Simulation summary

formula; symmetry; system; experiment; theory; result
Lu5Ir2; C2/c, #15; -; volume = 23.72 Å³/atom (diffraction); GGA-PBEsol; volume 23 Å³ per atom
MgRuIrGe; F-43m, #216; neutral Ru-on-Ir antisite defect (Ru_{Ir}), 32-atom simulation cell, with respect to the elemental phases; -; r²SCAN; formation energy 0.7 eV
LiCaGaF6; P312; (11-20) surface, 10.2 Å film; -; PBEsol+D3(BJ); electron affinity 3.1 eV
Ti4VGa5(110) slab; P4/mmm, #123; 7.7 Å thick; -; LDA; work function 4.2 eV